Formula, Space group, Functional, Remark, Computed band gap [eV], measured
Tl2InPuBr8, P2/m, hybrid DFT (HSE06), -, 2.6, -
K2AgCu2Cl6, C2/m, hybrid DFT (HSE06), -, 0.0, -
LiGa(SeO3)2, I-42d, hybrid DFT (HSE06), -, 6.1, -
K4CaNp3O12, Im-3m, DFT (r2SCAN), -, 1.7, -
KNaPaF6, P-3, hybrid DFT (HSE06), -, 3.4, -
Tl3LaPr2Te6, C2/m, hybrid DFT (HSE06), 4f levels left out, 1.1, -
NaBaFeCmO6, F-43m, hybrid DFT (HSE06), -, 0.1, -
Ra2GdAmO6, Fm-3m, hybrid DFT (HSE06), -, 3.3, -
LaMnInS3, Pnma, hybrid DFT (HSE06), -, 2.1, -
AgNiS2, R-3m, hybrid DFT (HSE06), -, 0.0, -
KPCl6, F-43m, hybrid DFT (HSE06), -, 2.4, -
Sr2PtAgSn2, Pmc21, DFT (r2SCAN), -, 0.0, -
YVO3, Imma, hybrid DFT (HSE06), -, 2.6, "YVO3 (orthorhombic perovskite, G-type spin and C-type orbital order, Pnma): band gap 1.5 eV (single crystal, 10 K, reflectivity with Kramers-Kronig analysis)"
Re4Si7, Cm, hybrid DFT (HSE06), -, 0.5, "ReSi1.75 (alloy, triclinic, P1): band gap 0.15 eV (298 K, indirect, optical measurements)"
Ba8RhP3Br4, R-3m, r2SCAN+rVV10, -, 1.7, -
GaTi4N3, P63/mmc, hybrid DFT (HSE06), -, 0.0, -
Na3BaCa2BiSb2, Amm2, hybrid DFT (HSE06), -, 1.2, -
tantalum phosphide (TaP), P-6m2, DFT (r2SCAN), -, 0.0, "TaP (I41md): band gap 0 eV (metallic, no gap)"
MgInBi, Pnma, hybrid DFT (HSE06), -, 0.0, -
FePd4PtP, P4/mmm, DFT (r2SCAN), -, 0.0, -
ErCuGe, P63mc, hybrid DFT (HSE06), 4f levels left out, 0.0, -
Rb2Tl3NpO6, C2/m, hybrid DFT (HSE06), -, 2.2, -
Ba5Y, P4/mmm, DFT (r2SCAN), -, 0.0, -
FrIBr6, C2/m, hybrid DFT (HSE06), -, 1.9, -